First-principles data

When Cs7Rb2AuO [Cmcm] is calculated with r2SCAN, the ρ is 2.52 g cm⁻³, the formation energy ΔE$_{cp}$ relative to the most competing phases is 47 meV per atom, the energy of cohesion is 1.49 eV per atom and the density of states at the Fermi energy is 0.70 per eV per atom.
We ran r2SCAN on YTa$_3$O$_6$ [P6$_3$22] and found that its E$_f$ is -2.96 eV per atom.
When the (111) facet of A15 Ta$_3$Ge is calculated with r2SCAN, the surface energy is 2.09 J/m2.
We ran r2SCAN on ScCu$_3$Al$_2$ [P6$_3$/mmc] and found that its incompressibility is 118 GPa.
We ran PBEsol on YZrRh [Pnma] and found that its E$_f$ is -0.62 eV per atom.
We ran vdW-DF-cx on 1T-niobium disulfide and found that its V/N is 18.6 A^3/atom.
When MnSc2S4 [Fd-3m] is calculated with r2SCAN, the maximum on-site magnetic moment is 4.22 μB, the magnetization is 0.00 T and the ferromagnetic stabilization energy relative to the lowest competing magnetic order is -7 meV per magnetic atom. In the lab, it shows an ordered moment of 5.27 μB (cubic spinel, single crystal, for Mn, 1.38 K, single-crystal neutron diffraction refinement).
We ran r2SCAN+rVV10 on beta-indium(III) selenide [R$\bar{3}$m] and found that its magnetic moment is 0.00 μB/atom.
When PaBeCSb [P4/nmm] (temperature: 300) is calculated with r2SCAN, the highest principal lattice thermal conductivity (LTC) at room temperature from an r2SCAN phonon BTE calculation is 12.90 W/m-K, the mean κ$_{lat}$ at room temperature with no phonon–isotope scattering (r2SCAN phonon BTE) is 9.18 W/m-K, the four-phonon scattering fraction for heat-carrying modes at room temperature from the Boltzmann transport equation with r2SCAN is 12.7 %, the phonon MFP at 50% of cumulative κ$_L$ at room temperature from the Boltzmann transport equation with r2SCAN is 24.5 nm, the κ$_{ph}$,a (300 K, r2SCAN BTE) is 12.90 W/m-K and the phonon thermal conductivity along b at room temperature from r²SCAN Boltzmann transport calculations is 12.90 W/m-K.
When Ti$_5$V$_2$O$_{13}$ [P$\bar{1}$] is calculated with r2SCAN+U, the theoretical band-gap energy is 1.02 eV.
We ran HSE06 on CaLaCrO$_4$F$_3$ [Cc] (remark: with a line 89% as strong at 994 cm⁻¹) and found that its wavenumber of the most intense Raman band calculated with HSE06 is 898 1/cm.
We ran r2SCAN on Mg$_2$B$_2$O [R$\bar{3}$m] and found that its E$_f$ is -1.22 eV per atom.
When monoclinic TiBaOF₄ [Cc, No. 9] is calculated with r2SCANh, of the electrons alone, at long wavelengths, the optical anisotropy Δn is 0.175 and the refractive index (RI) is 1.648.
When double perovskite barium manganese tungstate (temperature: 300) is calculated with Boltzmann equation in r2SCAN+U (remark: without scattering by spins), the average lattice thermal conductivity at room temperature (r2SCAN+U) is 4.30 W/m-K, the lattice thermal conductivity along the least conductive direction at room temperature (BTE, r2SCAN+U) is 4.30 W/m-K and the ratio of maximum to minimum directional lattice thermal conductivity at room temperature from the Boltzmann transport equation with r2SCAN+U is 1.00.
When LiPtAl$_2$ [Fm$\bar{3}$m] (spin-orbit: if heavy) is calculated with the Boltzmann equation for a metal (r2SCAN, scaled by Ziman's formula, with PBEsol's spin-orbit correction), the phonon contribution to the resistivity at 77 K from Ziman's formula with the r2SCAN functional and any spin-orbit coupling (SOC) correction is 0.83 micro-ohm cm.
When ZnS (zinc sulfide) [P4$_2$/mnm] is calculated with HSE06, the theoretical direct band gap is 3.42 eV, the ρ is 3.85 g cm⁻³ and the formation energy ΔE$_{cp}$ relative to the most competing phases is 43 meV per atom. In experiments on ZnS (phase not stated), the density is 4100 kg/m³ (Ag-activated scintillator). In experiments on ZnS (sphalerite, F-43m), the band gap is 3.67 eV.
When CuAu-ordered In$_{0.5}$Ga$_{0.5}$P [P$\bar{4}$m2] is calculated with r2SCAN, the G-modulus is 43 GPa and the Young's modulus is 110 GPa.
We ran r2SCAN on LiAlC [F$\bar{4}$3m] (carriers: holes, per-atom: 0.1) and found that its r2SCAN superconducting transition temperature at a doping of 0.1 holes per atom is 0.0 K, its T$_c$ (anisotropic, r2SCAN, 0.1 holes/atom) is 0.0 K, its electron-phonon coupling strength calculated with r2SCAN at a hole concentration of 0.1 per atom is 0.25 and its logarithmic average phonon frequency ω$_{log}$ at 0.1 holes per atom in r2SCAN is 50.4 meV.
We ran r2SCAN on SiO$_2$ (silica) [Ia$\bar{3}$] and found that its V/N is 12.6 A^3/atom. When SiO2 (P3221) is measured, the volume is 12.56 Å³/atom (diffraction).
When TlBi$_3$Te$_2$I$_6$ [R$\bar{3}$m] is calculated with r2SCAN+rVV10, the incompressibility is 11 GPa.
When WC-type molybdenum mononitride [P$\bar{6}$m2] is calculated with r2SCAN+rVV10, for the best-conducting or the mean polarisation (remark: above a zero of ε1 at 2.62 eV that is too damped to count), the lowest plasmon excitation energy (polarization-averaged or polarized along the best-conducting direction) is 13.70 eV.
When the (31$\bar{1}$) facet of NO$_2$F (nitryl fluoride) [C2/c] is calculated with r2SCAN+rVV10, the surface energy is 0.10 J/m2.
We ran r2SCAN on L10 TaIr and found that its magnetic moment is 0.00 μB/atom.
We ran r2SCAN on KNbO$_2$ [P6$_3$/mmc] (temperature: 300) and found that its highest principal lattice thermal conductivity (LTC) at room temperature from an r2SCAN phonon BTE calculation is 35.86 W/m-K, its mean κ$_{lat}$ at room temperature with no phonon–isotope scattering (r2SCAN phonon BTE) is 27.73 W/m-K, its four-phonon scattering fraction for heat-carrying modes at room temperature from the Boltzmann transport equation with r2SCAN is 10.0 %, its phonon MFP at 50% of cumulative κ$_L$ at room temperature from the Boltzmann transport equation with r2SCAN is 30.1 nm, its κ$_{ph}$,a (300 K, r2SCAN BTE) is 35.86 W/m-K and its phonon thermal conductivity along b at room temperature from r²SCAN Boltzmann transport calculations is 35.86 W/m-K.